1. orthorhombic CuMoRuW [Pmm2]: WC calculated band gap 0.0 eV
2. NiAs-type palladium monotelluride: SCAN DOS within ~0.2 eV of E_F 0.479 states/eV per atom, average v_F 6.263 10⁵ m/s
3. rock salt mercuric oxide [Fm-3m], under 8 GPa pressure: MACE-MPA-0 (machine-learned potential) atomic volume 14 Å3/atom [experimental value: HgO (Imm2) at ambient pressure: volume = 16.13 Å³/atom (diffraction)]
4. Sc3Cu3SeS5 [P31m]: SOGGA (remark: doubtful: it includes the strain energy of another functional's geometry) E_form -1.3 eV per atom
5. cubic Fe3Al (triiron aluminide) [Fm-3m], +1.5% strain along the [110] axis, no transverse cell relaxation: LDA (VWN) DOS within ~0.2 eV of E_F 1.004 states/eV per atom, average v_F 2.127 10⁵ m/s, spin polarisation of the electronic states near the Fermi level -20.96 %, largest local spin magnetic moment μ_spin 2.298 μ_B [experimental value: unstrained Fe3Al (Fm-3m): ordered moment = 2.14 μB (for Fe, Fe I site)]
6. orthorhombic AlCsSe2 [Immm], under 8 GPa pressure: MACE-MPA-0 (machine-learned potential) atomic volume 26 Å3/atom
7. hexagonal Al3Au2Hf3Ir [P-62m], under 8 GPa pressure: r²SCAN volume change -4.322 %
8. orthorhombic BaSeSr3Te3 [Amm2], biaxially strained by +1% in the (010) plane: PET-OMAD-S (machine-learned potential) atomic volume 36 Å3/atom
9. cubic NpB12 (neptunium dodecaboride) [Fm-3m]: LDA+SOC DOS within ~0.4 eV of E_F 0.391 states/eV per atom, largest local spin magnetic moment μ_spin 0.011 μ_B
10. monoclinic O6PbSr2Zr [C2/m]: GGA-PBEsol (remark: doubtful) m_h* (harmonic average over directions) 2.250 m_0
11. trigonal As4Cu2Mg2Sr3 [P-3m1]: DFT-LDA (remark: doubtful: it includes the strain energy of another functional's geometry) E_form -0.9 eV per atom
12. tetragonal Bi3S3Te2 [I4/mmm]: r2SCAN+D3(BJ) atomic volume 27 Å3/atom